## orthorhombic ScGa₂N₃ [Cmc2₁]
HSE03 results
calculated E_gap: 4.1 eV

## B20 nickel monosilicide
DFT (r2SCAN) results
calculated E_gap: 0.0 eV
lab value: NiSi (Pnma): band gap = 0 eV (metallic, no gap)

## alpha-cristobalite silicon dioxide, (100) face, 5.1 Å thick film
Vashishta (force field) results
surface energy σ: 0.4 J/m²
lab value: SiO2 (phase not stated): mean surface energy = 0.287 J/m² (surface free energy in vacuo)

## C16 Zr₂Fe, (101) face, 8.3 Å thick film
DFT (r2SCAN) results
mean density of states in a window of roughly ±0.2 eV centred on EF: 1.127 states/eV per atom

## trigonal HfNbC₂ [P3m1], P_C center, on 1 of 18 sublattice sites
DFT (PBE) results
mean density of states in a window of roughly ±0.4 eV centred on EF: 0.358 states/eV per atom

## orthorhombic Na₂NiO₂ [Immm], Na_Ni× center, 35 atoms/cell
r2SCAN+rVV10 results
net spin magnetic moment per cell: 1 μ_B
largest atomic spin magnetic moment: 0.208 μ_B

## rhombohedral Li₂HCl [R3̄m], (101̄0) face, 6.7 Å thick film
HSE06@PBE results
ionization potential (IP): 5.5 eV

## rock salt germanium carbide [Fm3̄m], (001) face, 8.7 Å thick film
revPBE results
workfunction: 4.2 eV

## cubic aluminum antimonide, (110) face, 4.4 Å thick film
DFT-LDA results
ionization potential (IP): 5.3 eV
lab value: ionisation energy = 5.22 eV ((110) face)

## BaCoNiAs2 [I-4m2], (100) surface, 4.0 Å film
DFT (PBE) results
mean density of states in a window of roughly ±0.2 eV centred on EF: 0.737 states/eV per atom
spin polarization ratio near the Fermi energy: -42.29 %
largest atomic spin magnetic moment: 0.923 μ_B

## tetragonal BaSrHfZrO₆ [P4/mmm]
DFT (PBEsol) results
calculated widest gap in the density of states around EF: 3.280 eV
calculated energy gap between occupied and unoccupied states: 3.280 eV

## HfC, (001) film, about 14 Å thick
DFT-LDA results
mean density of states in a window of roughly ±0.2 eV centred on EF: 0.129 states/eV per atom

## monoclinic Cs₂TiBrI₄Cl [Cm]
DFT-LDA results
harmonic average of the effective mass of holes over crystal directions: 0.516 m_0
enthalpy of mixing ΔH_mix from the I4mm end members Cs₂TiBrI₅ and Cs₂TiBrCl₅: 10.21 meV atom⁻¹

## rhombohedral BaTiO3 [R3m], Rb substituting for Ba, under -1.6% of biaxial strain in the (0001) plane, 1 in 7
vdW-DF-cx results
remark: doubtful: it includes the strain energy of another functional's geometry
substitution energy E_sub: 4.8 eV

## trigonal HfZrS₃Se [P3m1], P_Se center (next to 3 Hf), on 1 of 6 sublattice sites
PBE+D3(BJ) results
calculated energy gap between occupied and unoccupied states: 0.000 eV

## 2H-MoTe2 [P63/mmc], sheet, 3 layers
rev-vdW-DF2 results
EA: 4.2 eV
lab value: MoTe2 (P63/mmc): electron affinity = 4.14 eV (film, 5.6 nm, UPS valence edge combined with the Tauc gap)

## PtCoO2 [R-3m], Bi substituting for Co, 1 in 7
DFT (r2SCAN) results
mean density of states in a window of roughly ±0.4 eV centred on EF: 0.303 states/eV per atom

## monoclinic Pt₂SSe₃ [P2/m]
DFT-LDA results
E_form: -0.4 eV per atom

## HfSSe [P3m1], sheet, 1 layer
HSE06@PBE results
calculated E_gap: 1.6 eV

## tetragonal CaMgF₄ [P4/mmm]
PET-OMAD-S (machine-learned potential) results
remark: doubtful: the cell and its end members may not have kept one structure
enthalpy of mixing ΔH_mix from the Fm3̄m end members CaF₂ and MgF₂: 38.31 meV atom⁻¹

## trigonal MoSSe [P3̄m1], nanosheet, number of layers: 2
HSE06@PBE results
calculated min. direct gap: 2.290 eV

## hexagonal RuPt [P6̄m2], (112̄0) face, 8.2 Å thick film
DFT (r2SCAN) results
average nearest-neighbor distance: 2.581 angstrom
z_max − z_min of the slab's atomic positions: 6.774 angstrom
minimum interatomic distance: 2.477 angstrom

## orthorhombic Ga₂AsCl [Pmn2₁]
revPBE+D3(BJ) results
remark: doubtful: it includes the strain energy of another functional's geometry
E_form: -0.4 eV per atom

## trigonal InGaPSb [P3m1], (112̄0) face, 6.4 Å thick film
DFT (PBE) results
ionization potential (IP): 4.9 eV

## hexagonal WAl₅ [P6₃22], (101̄0) face, 12.8 Å thick film
EAM (force field) results
surface energy σ: 1.4 J/m²

## trigonal GeSi₃ [P3m1]
PET-OMat-S (machine-learned potential) results
E_form: 0.0 eV per atom

## hexagonal zirconium mononitride [P6₃/mmc], Nb_Zr center, on 1 of 18 sublattice sites
optB88-vdW results
mean density of states in a window of roughly ±0.4 eV centred on EF: 0.288 states/eV per atom

## gamma′-Cu₃Al, Zn_Al center, 25% Zn doping
DFT (PBEsol) results
mean density of states in a window of roughly ±0.4 eV centred on EF: 0.315 states/eV per atom

## trigonal Ga₂PSb [P3m1], (112̄0) face, 8.1 Å thick film
DFT (PBEsol) results
EA: 4.0 eV

## As₄Se₃S₃, nanosheet
DFT (PBEsol) results
remark: doubtful
ionization potential (IP): 5.4 eV

## ZnTe [F-43m], (110) surface, 12.7 Å film
DFT (PBE) results
EA: 2.8 eV
lab value: ZnTe (zincblende, F-43m): electron affinity = 3.53 eV (300 K)

## cubic CdZn₃Se₄ [P4̄3m], Sb_Cd center, on 1 of 4 sublattice sites
DFT (PBEsol) results
substitution energy E_sub: 3.1 eV